Computed values

At the PBEsol level, CaLa2PtAl3Ge2 (space group Amm2) (remark: without LO-TO splitting) shows a highest-frequency Γ mode without LO–TO splitting of 313 cm⁻¹.
Experimentally, Bi2OS2 (tetragonal layered, CeOBiS2 type, P4/nmm) has a band gap of 0.99 eV (powder, diffuse reflectance). According to PBEsol, Bi2OS2 (space group Ibam) has a computed Eg of 1.2 eV.
At the PBEsol level, NaRhF6 (space group R-3) shows a near-Fermi-level density of states (DOS, window half-width ≈ 0.2 eV) of 0.918 states/eV per atom, a near-EF spin polarization of -100 %, a G_VRH of 5.77 GPa, a Hill-averaged Young's modulus of 12.87 GPa, a C11 of 11.49 GPa and a C12 of -2.32 GPa.
According to PBEsol, Cu2Ga2STe3 (space group C2) has a compression modulus of 62 GPa.
At the PBEsol level, Y2Ni2Sn (space group Immm) shows an enthalpy of formation of -0.6 eV/atom.
At the PBEsol level, CdMg3ZnSTe4 (space group Cm) shows a longitudinal wave speed cL in a polycrystal of 3.769 km s⁻¹, a transverse sound velocity vt of the polycrystalline aggregate of 1.831 km s⁻¹ and a ΘD (elastic) of 196.8 K.
At the PET-MAD-S 1.6+D3(BJ) (machine-learned potential) level, KNaLiVSe4 (space group I-4) (remark: doubtful: the cell and its end members may not have kept one structure) shows an alloy formation enthalpy from the I-42m parent compounds KNa2VSe4 and KLi2VSe4 of -6.921 meV/atom.
At the HSE06 level, Li2InScSe3S (space group P1) shows a computed Eg (direct) of 3.522 eV.
According to rVV10, InSbSe3 (space group Cmc2_1) (uniaxial strain ε = -1.5% along [100]) has an E(ε) − E(0) of 1.233 meV/atom and an applied uniaxial stress (σ > 0 for tension) of -0.957 GPa.
According to PBEsol, AuGeP (space group P3m1) has a near-Fermi-level density of states (DOS, window half-width ≈ 0.2 eV) of 0.397 states/eV per atom, an average band velocity magnitude at EF of 9.830 10⁵ m/s, a G_VRH of 38.81 GPa, a Hill-averaged Young's modulus of 104.3 GPa, a C11 of 150.0 GPa and a C12 of 71.64 GPa.
According to LAK, NaTaN2 (space group I-42d) has an enthalpy of formation of -1.2 eV/atom.
According to WC, Al3BP3As (space group Pmm2) (remark: doubtful) has a hole conductivity effective mass (directional harmonic mean) of 0.470 mₑ.
According to SCAN, CsKO2 (space group C2/c) has a CBM effective mass of 0.95 mₑ.
According to PET-OMat-S (machine-learned potential), HfGeS2 (space group R-3m) (on the lattice of HfSnS2) (remark: without LO-TO splitting) has a highest-frequency Γ mode without LO–TO splitting of 328 cm⁻¹.
According to r2SCAN, TiInSb (space group P4/nmm) has a density of 7.220 g/cm3, an average nearest-neighbor distance of 2.863 angstrom, a length of lattice vector a of 3.976 angstrom, a c of 8.276 angstrom and a ⟨d⟩ from the In site to its 8 NNs of 2.938 angstrom.
According to HSE06, TiMoN (space group Imma) has a compression modulus of 255 GPa.